First-principles data

GGA-PBEsol predicts that calcite-type MnCO3 (-2% [0001] uniaxial strain) has a highest spin moment of any atom of 4.446 μB, a strain energy of 1.303 meV atom⁻¹ and a σ (uniaxial, tension positive) of -1.773 GPa. When unstrained MnCO3 (calcite, R-3c) is measured, the ordered moment is 5 μB (for Mn). HSE06+D3(BJ) gives Zr$_{2}$TiVS$_{8}$ (#164) (at 4 GPa) a highest spin moment of any atom of 1.234 μB. HSE06 hybrid DFT gives MoPt$_{2}$S$_{4}$Te$_{2}$ (#12) a highest spin moment of any atom of 1.693 μB. v2-sregTM predicts that BaSrZrMnO$_{6}$ (#216) (spins up-up-down) has a highest spin moment of any atom of 2.627 μB. HSE06 hybrid DFT predicts that PbCrF$_{6}$ (#87) has a highest spin moment of any atom of 1.753 μB. GGA-PBEsol gives FeB-type MnB (spins 90° spiral) a highest spin moment of any atom of 1.394 μB and an energy relative to the solution from a ferromagnetic initial guess of 66.43 meV per Mn atom. r2SCAN meta-GGA predicts that Ag$_{2}$CoSiTe$_{4}$ (#121) (+1.6% biaxial strain in the (001) plane) has a highest spin moment of any atom of 2.325 μB, a strain energy of 2.234 meV atom⁻¹ and an average of the two in-plane principal stresses (tension taken as positive) of 0.793 GPa. HSE06 hybrid DFT gives Pr$_{2}$S$_{2}$Te (#139) a highest spin moment of any atom of 1.898 μB. BEEF-vdW predicts that BaSrMnZn2As2O2 (No. 107) has a highest spin moment of any atom of 4.242 μB. revM06 gives RaVF6 (R-3m) a highest spin moment of any atom of 0.988 μB. HSE06 hybrid DFT predicts that Ca$_{2}$OsBiO$_{6}$ (#148) (-3% biaxial strain in the (0001) plane) has a highest spin moment of any atom of 2.246 μB, a median energy of optical transitions of 6.900 eV, a strain energy of 24.28 meV atom⁻¹ and an average of the two in-plane principal stresses (tension taken as positive) of -9.307 GPa. GGA-PBEsol gives Sr$_{2}$NiWO$_{6}$ (#87) (+2% uniaxial strain along [001]) a highest spin moment of any atom of 1.565 μB, a strain energy of 2.412 meV atom⁻¹ and a σ (uniaxial, tension positive) of 3.292 GPa. In the lab, Sr2NiWO6 (I4/m) shows an ordered moment of 1.9 μB (for Ni, give or take 0.2, at 1.5 K, by neutron diffraction, on a powder). r2SCAN meta-GGA predicts that Na$_{2}$BiFeO$_{4}$ (#10) (on the lattice of Na2TlFeO4) has a highest spin moment of any atom of 4.006 μB. GGA-PBEsol predicts that LaCrCl$_{2}$F$_{4}$ (#139) (spins ferromagnetic) has a highest spin moment of any atom of 2.470 μB. HSE06 hybrid DFT gives a sheet of AmOBr (+1.5% biaxial strain in its plane) a highest spin moment of any atom of 5.372 μB. r²SCAN+rVV10 gives YTiTa$_{2}$O$_{8}$ (#3) a highest spin moment of any atom of 0.850 μB. GGA-PBEsol predicts that RbVBr3 (P63/mmc) (+1.5% uniaxial strain along [1-100], other dimensions held) has a highest spin moment of any atom of 2.591 μB, a strain energy of 0.514 meV atom⁻¹ and a σ (uniaxial, tension positive) of 0.416 GPa. Experimentally, unstrained RbVBr3 (hexagonal, P63/mmc) has an ordered moment of 1.5 μB (for V, extrapolated to 0 K). rev-vdW-DF2 gives CuSiO$_{3}$ (#51) (-2.4% biaxial strain in the (001) plane, other dimensions held) (remark: not the ground state) a highest spin moment of any atom of 0.633 μB, a strain energy of 9.833 meV atom⁻¹ and an average of the two in-plane principal stresses (tension taken as positive) of -5.447 GPa. GGA-PBEsol gives Mn2Ag2AsS6 (C2/m) (spins alternating (001) planes) a highest spin moment of any atom of 1.643 μB and an E − E$_{FM}$ (FM-initialized reference) of 4.62 meV per Mn atom. HSE06 hybrid DFT predicts that Ni$_{2}$SiO$_{4}$ spinel has a highest spin moment of any atom of 1.714 μB. In the lab, Ni2SiO4 (Pnma) shows an ordered moment of 2.08 μB (for Ni, 2 K, neutron powder diffraction). PBE+U predicts that FeCo$_{3}$Zn$_{3}$O$_{8}$ (#12) has a highest spin moment of any atom of 4.230 μB. r2SCAN meta-GGA predicts that Ga2CrTeO8 (Cmmm) (-1.2% biaxial strain in the (001) plane) has a highest spin moment of any atom of 2.111 μB and an average of the two in-plane principal stresses (tension taken as positive) of -4.936 GPa. GGA-PBEsol gives Mg$_{3}$ZnV$_{2}$O$_{8}$ (#166) a highest spin moment of any atom of 0.962 μB. HSE06 hybrid DFT gives Ca$_{2}$RuAuO$_{6}$ (#146) a highest spin moment of any atom of 1.426 μB. DFT-LDA gives CrHfF$_{6}$ (#139) a highest spin moment of any atom of 3.434 μB, a MAE (positive for easy axis) of 0.158 meV atom⁻¹, a magnetocrystalline anisotropy constant K (K > 0 for an easy axis) of 1.555 MJ/m³ and an orbital moment m$_{orb}$ of the most strongly magnetic element of -0.079 μB. r2SCAN meta-GGA gives VCr$_{2}$GaO$_{6}$ (#146) (remark: not the ground state) a highest spin moment of any atom of 2.946 μB. HSE06 hybrid DFT gives Li$_{2}$ReBr$_{6}$ (#162) (remark: not the ground state) a highest spin moment of any atom of 2.285 μB. WC predicts that EuHCl (#129) has a highest spin moment of any atom of 6.826 μB. HSE06+D3(BJ) predicts that VClBr$_{3}$ (#31) (at 0.5 GPa) has a highest spin moment of any atom of 1.052 μB. HSE06 hybrid DFT predicts that MnSn$_{2}$O$_{2}$Cl$_{2}$ (#12) (spins 120° spiral) has a highest spin moment of any atom of 4.544 μB and an energy relative to the solution from a ferromagnetic initial guess of -8.602 meV per Mn atom. PBEsol+SOC gives RbMnAs (#129) (remark: doubtful: this method may have relaxed the cell to another structure than the given one) a highest spin moment of any atom of 3.341 μB and a largest single-atom μ$_{orb}$ (magnitude) of 0.021 μB. Measurements on it find an ordered moment of 4.05 μB (powder, for Mn, 10.6 K, neutron diffraction). N12-SX gives thortveitite-type Co$_{2}$P$_{2}$O$_{7}$ (spins parallel) a highest spin moment of any atom of 2.730 μB.